Simulation summary

M11 gives monoclinic Cd4In2AsPN8 (Pm, No. 6) a calculated E_gap of 6.65 eV.
PBEsol gives BaCu2O2 (I41/amd) (-1.5% biaxial strain in the (110) plane) a volume per atom of 16.0 Å3/atom. In the lab, unstrained BaCu2O2 (I41/amd) shows a volume of 16.48 Å³/atom (diffraction).
SevenNet-l3i5 (machine-learned potential) predicts that trigonal Zr3Si5C8 (P3m1, No. 156) has a lowest ω_opt(Γ) (< 0 if imaginary) of 31.29 1/cm.
PBEsol predicts that orthorhombic barium manganese copper silicide (Ba4MnCuSi6) (Fmm2, No. 42) (remark: not the ground state) has a bulk elastic modulus of 56 GPa.
r²SCAN+D3(BJ) predicts that C2H6Cl5TaTe (Cmc21) (at 4 GPa) has a maximum distance from H to its first-shell neighbors of 1.085 Å and a (V − V0)/V0 of -16.71 %.
EAM (force field) predicts that tetragonal Ta8Mo intermetallic (I4/mmm, No. 139) has a Voigt–Reuss–Hill shear modulus of 71.01 GPa, an E_Hill of 190.3 GPa, a C11 of 269.4 GPa, a C12 of 162.6 GPa, a C13 of 163.0 GPa and a C33 of 263.9 GPa.
SevenNet-0 (machine-learned potential) predicts that cubic In2Ge2S7 (Fd-3m, No. 227) has a Voigt–Reuss–Hill shear modulus of 19.21 GPa, an E_Hill of 53.56 GPa, a C11 of 128.4 GPa, a C12 of 62.59 GPa, a C44 of 13.18 GPa and a Hill-averaged Poisson ratio of 0.394.
PBEsol gives rhombohedral cobalt tungsten fluoride (CoWF6) (R-3, No. 148) a density of electronic states g(E) within roughly 0.2 eV on either side of the Fermi level of 0.734 states/eV per atom, a spin polarization near the Fermi level of -100 % and a largest on-site spin moment of 2.417 μ_B.
WC predicts that orthorhombic titanium niobium chromium nitride (TiNb3CrN5) (Imm2, No. 44) has a net magnetization of 0.22 Bohr magnetons per atom.
r2SCAN predicts that MnSi2 (P4/mmm) has a bulk elastic modulus of 185 GPa.
PBEsol predicts that orthorhombic NbFeIrNi intermetallic (Pmmm, No. 47) (-1.5% biaxial strain in the (001) plane) has an avg. in-plane stress (+ = tension) of -5.765 GPa.
PBEsol predicts that tetragonal Pb3SnSe2Te2 (P4/mmm, No. 123) (+0.75% uniaxial strain along [110]) has a calculated E_gap of 0.00 eV.
SOGGA predicts that tetragonal niobium selenide (Nb3Se2) (I4/mmm, No. 139) (+2% biaxial strain in the (001) plane) has a density of electronic states g(E) within roughly 0.2 eV on either side of the Fermi level of 0.485 states/eV per atom.
PET-OMat-S+D3(BJ) (machine-learned potential) gives rhombohedral ordered In0.6Al0.4P0.6As0.4 (R3m, No. 160) (-2.4% biaxial strain in the (0001) plane) a volume per atom of 23.6 Å3/atom.
r2SCAN predicts that trigonal chromium tantalum tungsten nitride (Cr2TaWN4) (P3m1, No. 156) has a density of electronic states g(E) within roughly 0.4 eV on either side of the Fermi level of 0.497 states/eV per atom.
vdW-DF2 gives tetragonal strontium cadmium oxide (SrCdO2) (P4/mmm, No. 123) a θD from elastic constants of 385.5 K.
evGW@r²SCAN predicts that rhombohedral barium molybdenum oxide (Ba3Mo2O9) (R-3m, No. 166) has a calculated E_gap of 4.20 eV.
r2SCAN predicts that Mg5Ni6Al (Immm) (on the lattice of Mg5Pt6Al) has a θD from elastic constants of 397.8 K.
PBEsol gives VCrB4 (Pmma) (on the lattice of VWB4) a net magnetization of 0.23 Bohr magnetons per atom.
HSE06 gives triclinic Co9AgCu2 intermetallic (P-1, No. 2) a net magnetization of 1.43 Bohr magnetons per atom.
HSE06 predicts that orthorhombic calcium cadmium telluride (Ca2CdTe3) (Immm, No. 71) (remark: doubtful: it includes the strain energy of another functional's geometry) has a ΔEf of -1.31 eV atom⁻¹.
PBEsol gives Ir8Ni3 (C2/m) a volume per atom of 13.1 Å3/atom.
LDA predicts that MnMoAs2 (Pmn21) (spins up-up-down-down) has a net magnetization of 0.00 Bohr magnetons per atom.
r2SCAN gives orthorhombic cobalt iron bismuth oxide (CoFeBi2O8) (Cmmm, No. 65) a unit-cell edge length a of 6.515 Å, a unit cell dimension b of 6.532 Å, a unit-cell parameter c of 6.569 Å, a density of 7.851 g/cm^3, an average nearest-neighbor distance of 1.928 Å and a shortest bond length from Bi to its first coordination sphere of 2.114 Å.
r2SCAN gives tetragonal lanthanum scandium aluminum oxide (LaScAl2O6) (P4/mmm, No. 123) an average electron effective mass of 0.83 m_0.
ωB97X predicts that rhombohedral CdCN2 (R-3m, No. 166) has a calculated minimum direct band gap of 8.343 eV.
r²SCAN+rVV10 gives rhombohedral MgCN2 (R-3m, No. 166) (-3% uniaxial strain along [0001]) a direction-averaged hole mass mh (harmonic mean) of 1.129 m_0, an E(ε) − E(0) of 11.73 meV atom⁻¹ and a uniaxial stress σ (positive in tension) of -11.22 GPa.
DD-PBE0 predicts that MgAl2PbO6 (R3) (on the lattice of MgAl2GeO6) has a calculated E_gap of 3.71 eV.
r2SCAN gives rhombohedral CsIO3 (R3m, No. 160) (-1.6% biaxial strain in the (0001) plane) an E(ε) − E(0) of 2.287 meV atom⁻¹ and an avg. in-plane stress (+ = tension) of -0.963 GPa.
HISS predicts that rhombohedral Mn2CrGeS6 (R3, No. 146) (+3% uniaxial strain along [0001]) has a net magnetization of 1.07 Bohr magnetons per atom.
BEEF-vdW gives orthorhombic hafnium niobium iron germanide (Hf2NbFe4Ge4) (Immm, No. 71) (no spin) (remark: doubtful: it includes the strain energy of another functional's geometry) a ΔE relative to the FM-initialized calculation of 56.82 meV per Fe atom.
rev-vdW-DF2 predicts that orthorhombic scandium germanide (ScGe2) (Cmcm, No. 63) (-2.4% biaxial strain in the (001) plane) has a density of electronic states g(E) within roughly 0.2 eV on either side of the Fermi level of 0.380 states/eV per atom.